According to hybrid DFT (HSE06), NaCl-type barium monosulfide has an a of 6.405 angstrom. Experiment gives it a = 6.36 Å (NaCl type (B1)).

At the PBE0 level, spinel ZnGa2O4 (Fd-3m) shows an a of 8.334 angstrom. Experimentally, it has a = 8.34 Å (H1_1 (spinel type), diffraction).

At the vdW-DF3-opt2 level, C15 Co2Hf (#227) shows an a of 6.802 angstrom. As measured, it has a = 6.898 Å (diffraction).

According to DFT (r2SCAN), Au2Zr (#139) has an a of 3.573 angstrom and a c-axis length of 8.814 angstrom. Experiment gives it a = 3.53 Å (MoSi2 type).

According to hybrid DFT (HSE06), CdHgSBr (#65) has an a of 9.745 angstrom, a b of 17.143 angstrom and a c-axis length of 5.468 angstrom.

According to r2SCAN+rVV10, CsIO3 (R3m) has an a of 6.548 angstrom and a c-axis length of 7.966 angstrom. In experiments on it, a = 6.605, c = 8.087 Å (296 K, diffraction).

At the SCAN level, antifluorite dipotassium monosulfide shows an a of 7.369 angstrom. In experiments on it, a = 7.39 Å (fluorite, X-ray diffraction).

According to B3LYP, 1T-hafnium(IV) telluride (remark: it relaxed far from the starting structure) has an a of 4.102 angstrom and a c-axis length of 11.420 angstrom. When HfTe2 (P-3m1) is measured, a = 3.951, c = 6.659 Å (CdI2 type).

According to DFT (r2SCAN), rock-salt manganous oxide has an a of 4.414 angstrom. When MnO (Fm-3m) is measured, a = 4.445 Å (rocksalt, 300 K, diffraction).

According to rev-vdW-DF2, delta′-Al3Li has an a of 4.020 angstrom. In experiments on it, a = 4.01 Å (δ' (L1_2), precipitate in Al-Li alloys).

According to vdW-DF2, CoPS3 (C2/m) has an a of 5.967 angstrom, a b of 10.335 angstrom, a c-axis length of 6.801 angstrom and a unit cell parameter beta of 107.45 degrees. As measured, CoPS3 (C2/m) has a = 5.901 Å (on the paper's own axes).

At the revTPSS level, cubic barium difluoride (#225) shows an a of 6.207 angstrom. In the lab, it shows a = 6.18 Å (CaF2 type (C1)).

According to MS2, Mn5Si3-type Zr5Si3 (P63/mcm) has an a of 7.974 angstrom and a c-axis length of 5.550 angstrom. In experiments on Zr5Si3 (P63/mcm), a = 7.88 Å (Mn5Si3 type, carbon-stabilised).

At the DFT (PBE) level, cobalt monoboride (CoB) (#62) shows an a of 5.162 angstrom and a c-axis length of 3.915 angstrom. In experiments on it, a = 5.247, b = 3.045, c = 3.954 Å (Guinier powder XRD, on the paper's own axes).

According to AM05, cubic vanadium(II) oxide has an a of 4.177 angstrom. When VO (Fm-3m) is measured, a = 4.12 Å (B1).

At the DFT-LDA level, rock-salt lanthanum monophosphide shows an a of 5.939 angstrom. Experimentally, it has a = 6.02 Å (cubic).